First-principles data

crystal, symmetry, system, method, remark, result, experiment
Zn4HgSeTe4, "P1, triclinic", under biaxial strain of +1.6% in the (001) plane, GGA-PBEsol, -, mean electron effective mass 0.05 m_e, -
InGaAl3P5, "R3m, rhombohedral", under biaxial strain of +2.4% in the (0001) plane, LDA, -, mean electron effective mass 0.14 m_e, -
ST12 Ge, -, under biaxial strain of +1.5% in the (100) plane, r²SCAN, -, computed band gap 0.6 eV, -
BaIrO2, Cmcm, "+2% biaxial strain in the (010) plane, other dimensions held", MGGAC, -, computed band gap 0.0 eV, -
VSi4, "Im-3m, cubic", -, MACE-MPA-0 (machine-learned potential), -, lowest optical phonon at the zone centre (negative if imaginary) -58.45 cm⁻¹, -
Ca2ScVO6, P4/mmm, -, r²SCAN, -, density of states within about 0.2 eV of the Fermi level 0.085 states/eV per atom, -
HTT La2NiO4, -, "+2% (001) biaxial strain, out-of-plane dimension fixed", GGA-PBEsol, -, net magnetic moment 0.1 μB/atom, -
1T-HfSe2, "P-3m1, trigonal", -, HSE06+D3(BJ), -, formation energy -1.5 eV/atom, -
Pt3Ni3Cd2, Pmmm, spins ferromagnetic, BLYP, doubtful: it includes the strain energy of another functional's geometry, formation energy 0.0 eV/atom, -
SiCoGe, Pnma, -, r²SCAN, -, density 6.309 g/cm³; mean distance to the nearest neighbour 2.306 Å; lattice constant a 7.052 Å; lattice constant b 3.771 Å; lattice constant c 6.321 Å; mean distance from the Si site to its 11 nearest neighbours 2.774 Å, -
Ti3Si5C8, "P3m1, trigonal", -, AM05, doubtful: it includes the strain energy of another functional's geometry, formation energy -0.1 eV/atom, -
V2Sn2S3Se5, P3m1, spins alternating (10-10) planes, rev-vdW-DF2, -, volume 22 Å³/atom, -
Pd2Te3, "R-3m, rhombohedral", -, r2SCAN+rVV10, -, density of states within about 0.2 eV of the Fermi level 0.494 states/eV per atom; shear modulus (Hill average) 26.64 GPa; Young's modulus (Hill average) 71.82 GPa; elastic constant C11 118.0 GPa; elastic constant C12 62.36 GPa; elastic constant C13 65.87 GPa, -
Ga8Si3GeO4, "C2, monoclinic", under biaxial strain of +3% in the (100) plane, PET-MAD-S 1.6 (machine-learned potential), -, "energy relative to the unstrained cell 10.21 meV/atom; mean in-plane stress, positive in tension 3.284 GPa", -
MgAgGaSe3, "Cm, monoclinic", -, mBEEF, -, mean electron effective mass 0.16 m_e, -
NaBaHgBi, F-43m, +1% biaxial strain in the (111) plane, PET-OMAD-S (machine-learned potential), -, "energy relative to the unstrained cell 0.914 meV/atom; mean in-plane stress, positive in tension 0.437 GPa", -
ZrPt2, "Immm, orthorhombic", -, HSE, -, lowest optical phonon at the zone centre (negative if imaginary) 86.54 cm⁻¹, -
PdAl2, "Fm-3m, cubic", under biaxial strain of -1% in the (110) plane, MEAM (force field), -, volume 16 Å³/atom, -
Ir2Ga2Ge, "P-3m1, trigonal", -, SCAN, -, density of states within about 0.2 eV of the Fermi level 0.343 states/eV per atom, -
InN, "P-6m2, hexagonal", -, OFR2, -, volume 13 Å³/atom, InN (P63mc): volume = 15.39 Å³/atom (diffraction)
Pb4SSe2Te, "Imma, orthorhombic", ordered Imma structure with 46% unlike-atom pairs, LAK, doubtful: it includes the strain energy of another functional's geometry, formation energy -0.6 eV/atom, -
InGa5AsBi5, "P3m1, trigonal", -, GGA-PBEsol, -, formation energy 0.0 eV/atom, -
MgSc2GeO6, R3, -, MACE-MPA-0 (machine-learned potential), -, bulk modulus 154 GPa, -
Ge4SSe2Te, "P4mm, tetragonal", -, mTASK, doubtful: the gap is so narrow that the bands may be inverted, hole mass (harmonic mean over directions) 0.054 m_e, -
Sr2Zn2As3, C2/m, -, N12, -, volume 23 Å³/atom, "volume = 23.86 Å³/atom (173 K, diffraction)"
C18H14O2Se2, P-1, -1.5% biaxial strain in the (001) plane, rVV10, -, volume 10 Å³/atom, -
Na2CdGeSe3Te, "Cm, monoclinic", -, MACE-MPA-0 (machine-learned potential), -, volume 29 Å³/atom, -
ZnIn2Se4, "P-42m, tetragonal", -, mTASK, -, hole mass (harmonic mean over directions) 0.409 m_e, -
SnPbSi4CGe5, "R3, rhombohedral", -, GGA-PBEsol, -, reflectance at 589 nm 47.97 %; refractive index at 589 nm 4.780; extinction coefficient at 589 nm 1.827; refractive index at 193 nm 0.867; extinction coefficient at 193 nm 2.510, -
SrCu2O2, "I4_1/amd, tetragonal", under biaxial strain of +1.5% in the (110) plane, evGW@r2SCAN, -, computed band gap 2.9 eV, "unstrained SrCu2O2 (tetragonal, I41/amd): band gap = 3.3 eV (direct)"
CdHg3Zn4Se8, "P3m1, trigonal", under biaxial strain of +0.8% in the (10-10) plane, MACE-MPA-0 (machine-learned potential), -, volume 27 Å³/atom, -
MgIrZn2O6, "R3, rhombohedral", at 5 GPa, MS1, -, density of states within about 0.2 eV of the Fermi level 0.613 states/eV per atom, -